- SnSe2O6 (space group P21/c), +2.4% biaxial strain in the (100) plane: PBEsol strain energy 2.427 meV atom⁻¹, average in-plane stress (tensile positive) 1.026 GPa
- monoclinic Ga2AlB3N2P4 (space group Cm): ωB97X calculated E_gap 5.9 eV
- tetragonal Cd4SSe2Te (space group P4mm): PBEsol (remark: without LO-TO splitting) highest phonon wavenumber at q = 0 (without LO–TO splitting) 234 cm⁻¹
- 4Hb-TaS2 (space group P63/mmc), +0.5% biaxial strain in the (0001) plane: r2SCAN+D3(BJ) atomic volume 19 Å³ per atom; vs experiment: unstrained TaS2 (Fmm2): volume 35.06 Å³/atom (diffraction)
- MgZnHgCl6 (space group Cm): r2SCAN+D3(BJ) atomic volume 23 Å³ per atom
- Ni3Sn-type Ni3In, -1.6% uniaxial strain along [1-100]: r2SCAN+rVV10 atomic volume 12 Å³ per atom
- cubic AuAgZnIn (space group F-43m): r2SCAN atomic volume 18 Å³ per atom
- hexagonal Li5Pt (space group P-62m): TPSS DOS near EF (about ±0.2 eV) 0.287 states/eV per atom
- hexagonal ZrRuGa (space group P-62m): HISS atomic volume 16 Å³ per atom
- tetragonal Na2Bi2O2SSe (space group P4mm), -1.5% uniaxial strain along [001]: PET-OMAD-S+D3(BJ) (machine-learned potential) atomic volume 18 Å³ per atom
- triclinic CaBr4 (space group P-1): r2SCAN ΔHf -1.5 eV atom⁻¹
- rhombohedral CsTlBr2 (space group R-3m): PET-OMAD-S (machine-learned potential) (remark: without LO-TO splitting) highest phonon wavenumber at q = 0 (without LO–TO splitting) 88 cm⁻¹
- tetragonal Sc2S (space group P4/nmm): PBEsol (remark: without LO-TO splitting) highest phonon wavenumber at q = 0 (without LO–TO splitting) 370 cm⁻¹
- tetragonal Ti2NiGa (space group P4/mmm), on the lattice of Sc2NiGa: LDA net magnetization 0.0 Bohr magnetons per atom
- HP3-SiS2, +0.8% biaxial strain in the (001) plane: PET-OMat-S (machine-learned potential) atomic volume 23 Å³ per atom; vs experiment: unstrained SiS2 (I-42d): volume 21.34 Å³/atom (diffraction)
- β1-Cu3Al (space group Fm-3m), -1% biaxial strain in the (111) plane: HSE06 softest optical mode frequency at q = 0 (negative if unstable) 152.6 cm⁻¹